Computed values

With GFN1-xTB (tight binding), we obtain for zincblende indium(III) phosphide (-1.5% [111] uniaxial strain) a strain-induced change in total energy of 1.584 meV per atom and a uniaxial tensile stress (negative in compression) of -1.276 GPa.

Calculations on MoRhAl2 (No. 123) with DFT-PBEsol yield a Debye temperature derived from elastic moduli of 500.6 K.

With SevenNet-l3i5 (machine-learned potential), we obtain for TiW3Al2C2 (P3m1) (remark: without LO-TO splitting) a highest phonon wavenumber at q = 0 (without LO–TO splitting) of 634 cm-1.

With vdW-DF-C09, we obtain for TiAg (No. 129) (same cell size and shape as TiCd) a density of states within about 0.2 eV of the Fermi energy of 0.801 states/eV per atom.

With PET-OMat-S (machine-learned potential), we obtain for half-Heusler TiNiSi (+1.2% [001] uniaxial strain) a strain-induced change in total energy of 1.400 meV per atom and a uniaxial tensile stress (negative in compression) of 2.581 GPa.

Calculations on BeCdSSe (No. 156) (-0.75% biaxial strain parallel to (0001)) with GW (G₀W₀@PBE) yield a calculated E_gap of 1.95 eV.

Experimentally, Ti2CGe (MAX phase, P63/mmc) at ambient pressure has a = 3.07, c = 12.93 Å. Experimentally, Ti2CGe (P63/mmc) at ambient pressure has a density of 5.68 g/cm³ (theoretical density from lattice parameters). With DFT-PBEsol, we obtain for Ti2CGe MAX phase (under 12 GPa) an a of 2.987 Å, a unit cell dimension c of 12.64 Å, a ρ_calc of 6.131 g/cm3, an average distance from each atom to its closest neighbor of 2.217 Å, a minimum first-shell distance around Ge of 2.650 Å and a maximum first-shell Ge–neighbour separation r_max of 2.987 Å.

Calculations on AuCu3-type ScIn3 with DFT-PBEsol yield a VRH shear modulus G of 27.12 GPa, an isotropic Young's modulus in the Voigt–Reuss–Hill (VRH) scheme of 71.52 GPa, a second-order elastic constant C11 of 103.5 GPa, a second-order elastic constant C12 of 46.94 GPa, a second-order elastic constant C44 of 26.37 GPa and a Hill-averaged Poisson ratio of 0.319.

Measurements on Rb2S (Fm-3m) at ambient pressure find a volume of 37.31 Å³/atom (diffraction). Calculations on antifluorite Rb2S (Fm-3m) (at 4 GPa) with PET-OMat-S (machine-learned potential) yield an atomic volume of 33.7 A^3/atom.

Calculations on LiPdGa2 (Fm-3m) with DFT (LDA) yield a density of states within about 0.2 eV of the Fermi energy of 0.209 states/eV per atom and a Fermi-surface average of vF of 11.11 10⁵ m/s.

Calculations on Nb2MoCN2 (P-6m2) with WC yield a density of states within about 0.2 eV of the Fermi energy of 0.309 states/eV per atom.

With DFT-PBE, we obtain for ordered Ga0.5Al0.5P (No. 156) an atomic volume of 20.9 A^3/atom.